DFT results

CoSn2 [I4/mcm, #140]
functional: MACE-MPA-0 (machine-learned potential)
volume per atom: 18.6 Å3/atom
experiment: volume = 18.42 Å³/atom (diffraction)

BaMgPb [P4/nmm, #129]
functional: HSE06
volume per atom: 34.2 Å3/atom

Hf3Nb3CoSb2 [P-62m, #189]
functional: HSE12s
volume per atom: 19.0 Å3/atom

Rh4Ni3Ge [I4/mmm, #139]
functional: r²SCAN
remark: doubtful
volume per atom: 12.7 Å3/atom